In2AlN3 (P3m1) (-1% uniaxial strain along [0001]) was studied in DFT (PBEsol), where its volume equals 14 Å³ per atom.

ordered W0.5Mo0.5Pt (No. 139) (on the lattice of WMoRh2) was studied in DFT (r2SCAN), where its density of states N(E) averaged over approximately EF ± 0.2 eV equals 0.827 states/eV per atom, its ⟨vF⟩ equals 3.884 10⁵ m/s, its orientationally averaged unscreened plasma frequency equals 5.266 eV, its in-plane Drude plasma frequency equals 5.053 eV, its c-axis unscreened plasma energy equals 5.667 eV and its bulk resistivity × MFP, directional mean equals 9.129 10⁻¹⁶ Ω m².

Within DFT (r2SCAN), MnCoPtNi (Pmmm) (remark: without LO-TO splitting) is found to have a highest optical phonon frequency at Γ of 269 cm⁻¹.

Within r²SCAN+SOC, Cu2SnSb (R3m) (remark: doubtful: it includes the strain energy of another functional's geometry) is found to have a formation enthalpy of 0.2 eV atom⁻¹.

CsKSb2SSe3 (P1) was studied in DFT-LDA, where its calculated smallest valence-to-conduction band gap at the same k-point equals 1.558 eV.

Y2 Zn1 (No. 123) was studied in PET-MAD-S 1.6 (machine-learned potential) (remark: without LO-TO splitting), where its highest optical phonon frequency at Γ equals 148 cm⁻¹.

Ca1 Hf1 Sb2 (No. 160) (on the lattice of CaTiSb2) was studied in hybrid DFT (HSE06), where its frequency of the lowest Γ-point optical mode (negative values denote imaginary frequencies) equals 116.6 cm⁻¹.

ordered PbZnSe0.5S0.5Te (No. 6) was studied in hybrid DFT (HSE06), where its frequency of the lowest Γ-point optical mode (negative values denote imaginary frequencies) equals 34.72 cm⁻¹.

Within GFN1-xTB (tight binding), InGa2AlAs4 (R3m) (remark: without LO-TO splitting) is found to have a highest optical phonon frequency at Γ of 327 cm⁻¹.

Within DFT (PBEsol), wurtzite ZnS (+0.75% uniaxial strain along [1-100]) is found to have a volume of 19 Å³ per atom. Experimentally, unstrained ZnS (P63mc) has a volume of 19.81 Å³/atom (diffraction).

Within DFT (r2SCAN), Fe1 O4 V1 (No. 22) (on the lattice of FeNbO4) is found to have a magnetic moment per atom of 0.0 Bohr magnetons per atom.

Within rVV10, Se1 Sn1 (No. 11) is found to have a unit-cell parameter a of 4.404 Å, a length of lattice vector b of 4.316 Å, a c of 6.266 Å, a calculated density of 5.752 g/cm3, an avg. NN distance rNN of 2.808 Å and a lattice angle β of the conventional cell of 106.6 °. Experimentally, Se1 Sn1 (Pnma) has a density of 6.179 g/cm³ (273 K).